Simulation summary

MACE-MPA-0 (machine-learned potential) run on NdYIn2Al4 (P4/mmm) finished: shear modulus (Hill average) = 43.77 GPa, Young's modulus (Hill average) = 106.2 GPa, elastic constant C11 = 108.8 GPa, elastic constant C12 = 38.31 GPa, elastic constant C13 = 38.53 GPa, elastic constant C33 = 108.0 GPa
DFT-PBEsol run on V2Mn3CoPb2 (R3m) finished: shear modulus (Hill average) = 67.46 GPa, Young's modulus (Hill average) = 181.8 GPa, elastic constant C11 = 290.4 GPa, elastic constant C12 = 154.1 GPa, elastic constant C13 = 149.8 GPa, elastic constant C33 = 295.8 GPa
DFT-PBEsol run on ZrMnIrSn (F-43m), at the lattice parameters of TiMnIrSn (remark: doubtful) finished: shear modulus (Hill average) = 127.0 GPa, Young's modulus (Hill average) = 334.2 GPa, elastic constant C11 = 452.0 GPa, elastic constant C12 = 228.6 GPa, elastic constant C44 = 138.3 GPa, Poisson's ratio (Hill average) = 0.316
MACE-MPA-0 (machine-learned potential) run on V8CrFe3 (C2/m) finished: shear modulus (Hill average) = 68.01 GPa, Young's modulus (Hill average) = 179.9 GPa, Poisson's ratio (Hill average) = 0.323, longitudinal speed of sound in a polycrystal = 6.135 km/s, transverse speed of sound in a polycrystal = 3.137 km/s, elastic Debye temperature = 450.2 K
PET-OMAD-S (machine-learned potential) run on Cd2Si (Fm-3m) finished: shear modulus (Hill average) = 15.06 GPa, Young's modulus (Hill average) = 41.91 GPa, elastic constant C11 = 83.54 GPa, elastic constant C12 = 54.62 GPa, elastic constant C44 = 15.47 GPa, Poisson's ratio (Hill average) = 0.391
SevenNet-l3i5 (machine-learned potential) run on Y2SnC (P63/mmc) finished: shear modulus (Hill average) = 43.20 GPa, Young's modulus (Hill average) = 110.8 GPa, elastic constant C11 = 140.3 GPa, elastic constant C12 = 66.18 GPa, elastic constant C13 = 46.99 GPa, elastic constant C33 = 160.1 GPa
PET-OMAD-S (machine-learned potential) run on Lu6MoO12 (R-3), on the lattice of Sc6MoO12 finished: shear modulus (Hill average) = 64.31 GPa, Young's modulus (Hill average) = 174.8 GPa, elastic constant C11 = 314.5 GPa, elastic constant C12 = 193.9 GPa, elastic constant C13 = 140.4 GPa, elastic constant C33 = 294.9 GPa
MACE-MPA-0 (machine-learned potential) run on Ge6SnSSe6 (R3m) finished: shear modulus (Hill average) = 13.72 GPa, Young's modulus (Hill average) = 35.60 GPa, elastic constant C11 = 76.81 GPa, elastic constant C12 = 24.33 GPa, elastic constant C13 = 23.83 GPa, elastic constant C33 = 23.01 GPa
PET-OMat-S (machine-learned potential) run on Zr4RhCo (I422) finished: shear modulus (Hill average) = 10.75 GPa, Young's modulus (Hill average) = 31.25 GPa, elastic constant C11 = 142.8 GPa, elastic constant C12 = 127.0 GPa, elastic constant C13 = 96.02 GPa, elastic constant C33 = 114.8 GPa
EAM (force field) run on Fe7Co (I4/mmm) finished: shear modulus (Hill average) = 78.12 GPa, Young's modulus (Hill average) = 204.0 GPa, elastic constant C11 = 309.6 GPa, elastic constant C12 = 68.62 GPa, elastic constant C13 = 147.6 GPa, elastic constant C33 = 227.6 GPa
DFT-PBEsol run on Sn3GeO8 (C222) finished: shear modulus (Hill average) = 56.10 GPa, Young's modulus (Hill average) = 150.5 GPa, Poisson's ratio (Hill average) = 0.341, longitudinal speed of sound in a polycrystal = 6.239 km/s, transverse speed of sound in a polycrystal = 3.064 km/s
optB88-vdW run on KZnP (P-6m2), at the lattice parameters of RbZnP finished: shear modulus (Hill average) = 25.06 GPa, Young's modulus (Hill average) = 61.06 GPa, elastic constant C11 = 104.6 GPa, elastic constant C12 = 30.44 GPa, elastic constant C13 = 7.05 GPa
DFT (r2SCAN) run on wurtzite SiGe finished: shear modulus (Hill average) = 63.87 GPa, Young's modulus (Hill average) = 152.8 GPa, elastic constant C11 = 178.9 GPa, elastic constant C12 = 42.80 GPa, elastic constant C13 = 25.97 GPa
DFT-PBEsol run on SrVO3 (P21/m) finished: shear modulus (Hill average) = 39.62 GPa, Young's modulus (Hill average) = 102.5 GPa, largest spin moment on one atom = 0.769 μB, Poisson's ratio (Hill average) = 0.294, longitudinal speed of sound in a polycrystal = 5.710 km/s, transverse speed of sound in a polycrystal = 3.086 km/s [experimental value: SrVO3 (Pm-3m): shear modulus = 90 GPa, Young's modulus = 224 GPa]
SevenNet-0 (machine-learned potential) run on InAuSb (F-43m) finished: shear modulus (Hill average) = 1.40 GPa, Young's modulus (Hill average) = 4.17 GPa, elastic constant C11 = 51.47 GPa, elastic constant C12 = 47.21 GPa, elastic constant C44 = 1.06 GPa, Poisson's ratio (Hill average) = 0.486
MACE-MPA-0 (machine-learned potential) run on Mn2Ag (I4/mmm) (remark: not the ground state) finished: shear modulus (Hill average) = 33.87 GPa, Young's modulus (Hill average) = 88.95 GPa, elastic constant C11 = 149.8 GPa, elastic constant C12 = 36.49 GPa, elastic constant C13 = 73.89 GPa, elastic constant C33 = 76.04 GPa